Computed values

r2SCAN+U+rVV10 gives H$_{13}$Mn$_3$O$_{17}$P$_7$ (P1, no. 1) an average volume per atom of 13.1 Å³ per atom.
r²SCAN predicts that O$_{13}$Ti$_5$W (P2/m, no. 10) has an average volume per atom of 12.3 Å³ per atom.
r2SCAN+D4 gives B$_{10}$C$_{10}$Li$_{14}$Pt$_5$ (R$\bar{3}$m, no. 166) an average volume per atom of 9.1 Å³ per atom.
r²SCAN predicts that LaLi$_3$N$_2$ (Pmc2$_1$, no. 26) has an average volume per atom of 11.7 Å³ per atom.
r2SCAN+rVV10 predicts that Bi$_8$Pd$_7$ (P$\bar{3}$m1, no. 164) has an average volume per atom of 23.2 Å³ per atom.
r²SCAN gives Al$_3$BaLiN$_4$ (I4/m, no. 87) an average volume per atom of 12.1 Å³ per atom.
HSE06+D3 gives BCuSe$_2$ (P2$_1$/c, no. 14) an average volume per atom of 17.6 Å³ per atom.
r²SCAN predicts that Mo$_2$Ni$_3$Pd$_3$W (Ama2, no. 40) has an average volume per atom of 13.5 Å³ per atom.
PBEsol gives Ta9Sn3N4 (P63/mcm) an average volume per atom of 15.7 Å³ per atom.
r2SCAN+rVV10 gives Bi3InS6 (P21/m) an average volume per atom of 24.4 Å³ per atom.
HSE06 gives B3 aluminium antimonide an average volume per atom of 29.4 Å³ per atom. Experiment gives AlSb (F-43m) a volume of 28.86 Å³/atom (diffraction).
r²SCAN predicts that AuGa (P63/mmc) (no spin) has an average volume per atom of 18.9 Å³ per atom. Experimentally, AuGa (Pnma) has a volume of 17.14 Å³/atom (diffraction).
r²SCAN predicts that La$_3$S$_6$SeTa (P6$_3$, no. 173) has an average volume per atom of 25.9 Å³ per atom.
r²SCAN predicts that Ag18TcOI4F16 (P2/m) has an average volume per atom of 17.4 Å³ per atom.
r2SCAN+rVV10 gives CoTe$_3$ (P$\bar{3}$1m, no. 162) an average volume per atom of 25.0 Å³ per atom.
r2SCAN+rVV10 predicts that PbTe23S12O84 (P1) has an average volume per atom of 14.3 Å³ per atom.
r2SCAN+rVV10 gives C$_3$ScZr$_3$ (Cm, no. 8) an average volume per atom of 14.9 Å³ per atom.
HSE06 gives PSSe$_2$Zn (P$\bar{1}$, no. 2) an average volume per atom of 26.7 Å³ per atom.
r²SCAN predicts that lanthanum monoiodide (P$\bar{6}$m2, no. 187) has an average volume per atom of 34.4 Å³ per atom. Measurements on LaI (P63/mmc) find a volume of 32.46 Å³/atom (diffraction).
r²SCAN predicts that ReAl (P4/nmm) has an average volume per atom of 14.1 Å³ per atom.
r²SCAN predicts that Hf4Au3AlN2 (P-3m1) has an average volume per atom of 16.3 Å³ per atom.
r²SCAN predicts that Be$_3$MgSe$_2$Te$_2$ (Pmn2$_1$, no. 31) has an average volume per atom of 22.1 Å³ per atom.
r²SCAN predicts that B$_{96}$CO$_{15}$ (R3m, no. 160) has an average volume per atom of 7.3 Å³ per atom.
r2SCAN+rVV10 gives Cs$_2$HfO$_3$ (Pnma, no. 62) an average volume per atom of 24.6 Å³ per atom.
r²SCAN gives Cr$_{27}$KS$_{42}$ (P$\bar{3}$, no. 147) an average volume per atom of 19.7 Å³ per atom.
r²SCAN gives Bi$_{16}$O$_{23}$ (P1, no. 1) (NSP calculation) an average volume per atom of 17.1 Å³ per atom.
r²SCAN gives FNi$_2$O$_{11}$Re$_3$Ru (P$\bar{1}$, no. 2) an average volume per atom of 10.4 Å³ per atom.
r²SCAN predicts that zincblende magnesium telluride has an average volume per atom of 33.8 Å³ per atom. When MgTe (P63mc) is measured, the volume is 33.00 Å³/atom (diffraction).
r2SCAN+U predicts that BFe$_2$O$_6$Rh (P2$_1$2$_1$2$_1$, no. 19) has an average volume per atom of 9.7 Å³ per atom.
r²SCAN gives Al$_7$Co$_2$Fe$_2$ (C2/m, no. 12) an average volume per atom of 13.2 Å³ per atom.
r²SCAN gives C$_3$NRe$_6$ (P$\bar{6}$m2, no. 187) (NSP calculation) an average volume per atom of 11.2 Å³ per atom.
r²SCAN gives sodium magnesium orthophosphate (Pnma, no. 62) an average volume per atom of 10.7 Å³ per atom. As measured, NaMgPO4 (P212121) has a volume of 10.93 Å³/atom (293 K, diffraction).